Computed values

When La2Zn3In5 [Ibam] is calculated with r²SCAN, the unscreened plasma energy of the conduction electrons is 3.78 eV, the smallest principal Drude plasma energy ħω_p is 2.80 eV, the position of the lowest plasmon resonance is 11.97 eV, the plasmonic figure of merit −ε′/ε″ at 633 nm is 0.06, the solar absorptance of an opaque sample is 39 % and the daylight transmittance of a 10 nm film is 16 %. We ran r²SCAN on Ca$_4$PtN [C2/c] and found that its unscreened plasma energy of the conduction electrons is 2.34 eV, its smallest principal Drude plasma energy ħω_p is 1.37 eV, its position of the lowest plasmon resonance is 10.27 eV, its plasmonic figure of merit −ε′/ε″ at 633 nm is 0.23, its solar absorptance of an opaque sample is 56 % and its daylight transmittance of a 10 nm film is 61 %. We ran r²SCAN on half-Heusler NiZnSb and found that its unscreened plasma energy of the conduction electrons is 6.77 eV, its position of the lowest plasmon resonance is 15.92 eV, its solar absorptance of an opaque sample is 39 %, its daylight transmittance of a 10 nm film is 30 % and its absorptive part ε$_2$ of the interband dielectric function averaged from 800 to 2500 nm is 6.2. Experiment gives Au (Fm-3m) a plasma energy of 9.03 eV (Drude fit by eye to infrared optical constants). We ran r²SCAN on gold (Au) [Fm-3m] and found that its unscreened plasma energy of the conduction electrons is 9.14 eV, its interband threshold energy E$_{ib}$ is 2.05 eV, its plasmonic figure of merit −ε′/ε″ at 633 nm is 7.0, its solar absorptance of an opaque sample is 20 %, its daylight transmittance of a 10 nm film is 59 % and its absorptive part ε$_2$ of the interband dielectric function averaged from 800 to 2500 nm is 0.00.